Simulation summary

r2SCAN run on hafnium aluminum nitride Hf6Al2N (space group Fm-3m) finished: formation energy = -0.6 eV/atom
HSE06 run on Mo2 Na2 O11 Se2 (space group C2/c) finished: net magnetic moment = 0.0 μB/atom
r2SCAN run on pyrochlore Y2Ge2O7 finished: static dielectric constant = 17
r2SCAN+U run on Co1 O8 P2 Sr1 Zn1 (space group P-1), neutral vacant O site (Va_{O}), O-rich conditions finished: formation energy = 4.7 eV
r2SCAN+rVV10 run on Ge1 Se6 Si2 (space group Fdd2) finished: theoretical band gap = 2.1 eV
HSE06 run on Ag15 Ga16 Li1 S8 Se24 (space group P1) finished: theoretical band gap = 1.7 eV
r2SCAN run on Sr4Sn3O10 (space group I4/mmm), (110) surface finished: surface energy = 1.3 J/m2
HSE06 run on bismuth cadmium titanium oxide Bi2CdTiO6 (space group R3) finished: theoretical least direct gap = 4.12 eV, theoretical band gap with spin-orbit coupling = 3.53 eV, density = 8.01 g/cm³
r2SCAN run on cerium ruthenium iridium boride Ce2Ru3Ir3B4 (space group P6/mmm) finished: shear modulus = 141 GPa, Young's modulus = 355 GPa
r2SCAN+rVV10 run on copper mercury indium telluride CuHgInTe3 (space group Cm), (111) surface finished: surface energy = 0.5 J/m2
r2SCAN+rVV10 run on praseodymium copper antimonide PrCuSb2 (space group P4/nmm) finished: formation energy = -0.8 eV/atom
r2SCAN+rVV10 run on strontium zinc sulfide Sr2ZnS3 (space group Pnma) finished: volume = 23 Å³/atom
band alignment (HSE06, as a correction to r2SCAN+rVV10) run on CdAs2 (space group I4122), (110) surface (remark: about 0.7 eV more on a face of like energy) finished: margin for making oxygen at pH 7 by HSE06 = -0.74 eV
r2SCAN+rVV10 run on magnesium beryllium nitride MgBe2N2 (space group P-3m1) finished: net magnetic moment = 0.0 μB/atom
r2SCAN, harmonic run on cadmium titanium oxide Cd2TiO4 (space group Pbam) finished: lowest optical phonon at Γ (negative if imaginary) by r2SCAN = -122 cm⁻¹, highest phonon at Γ without the LO shift by r2SCAN = 653 cm⁻¹, lowest phonon among the waves that double the cell (negative if imaginary) by r2SCAN = -121 cm⁻¹, most imaginary phonon (negative, or 0 if there is none) by r2SCAN = -122 cm⁻¹, top of the phonon spectrum by r2SCAN = 655 cm⁻¹
HSE06 run on S1 Si1 (space group Cmc2_1) finished: theoretical band gap = 0.8 eV
HSE06 run on Ge1 O24 Pb8 Ti7 (space group Pm-3m) finished: net magnetic moment = 0.0 μB/atom
r2SCAN run on magnesium zinc telluride Mg2ZnTe3 (space group Cc) (remark: no self-trapped carrier was found) finished: hole self-trapping energy = 0.00 eV
r2SCAN+rVV10 run on Ag2MgGeO4 (space group Pc) finished: shear modulus = 20 GPa, Young's modulus = 56 GPa
r2SCAN run on Fe4CoGe2 (space group R-3m) finished: volume = 12 Å³/atom
r2SCAN+rVV10 run on Ga1 Ge2 Nd1 O7 (space group P2_1/c) finished: volume = 12 Å³/atom; vs measured: volume = 12.31 Å³/atom (diffraction)
r2SCAN run on mu-Nb7Fe6 finished: formation energy = 0.0 eV/atom
r2SCAN run on Ti-Ta-Co compound TiTa3Co2 (space group Fmm2) finished: bulk modulus = 215 GPa
HSE06 run on calcium tin oxide Ca2SnO4 (space group P4_122) finished: formation energy = -2.5 eV/atom
PBEsol run on N2 Si1 Y3 (space group P6_3/mmc) finished: net magnetic moment = 0.0 μB/atom
r2SCAN run on Y3AgN (space group Pnma) finished: bulk modulus = 90 GPa
the study of doping limits (r2SCAN+rVV10, against HSE06's band edges) run on Ca3C3Br2 (space group Cmcm) finished: n-type doping limit below the conduction-band bottom = -0.74 eV, p-type doping limit above the valence-band top = 0.52 eV
r2SCAN+rVV10 run on radium titanium oxide RaTiO3 (space group R3m) finished: shear modulus = 40 GPa, Young's modulus = 107 GPa
G₀W₀@r2SCAN run on rock-salt MgS (space group Fm-3m) finished: theoretical band gap by G0W0 = 4.86 eV
r2SCAN+rVV10 run on rubidium zinc fluoride Rb2Zn3F8 (space group C2/m), (100) surface finished: surface energy = 0.4 J/m2
HSE06 run on La3GaSe6 (space group Cmc21) finished: theoretical band gap = 2.5 eV
r2SCAN run on Fe-Ni-Al compound FeNi5Al2 (space group Pbam), (031) surface finished: surface energy = 2.2 J/m2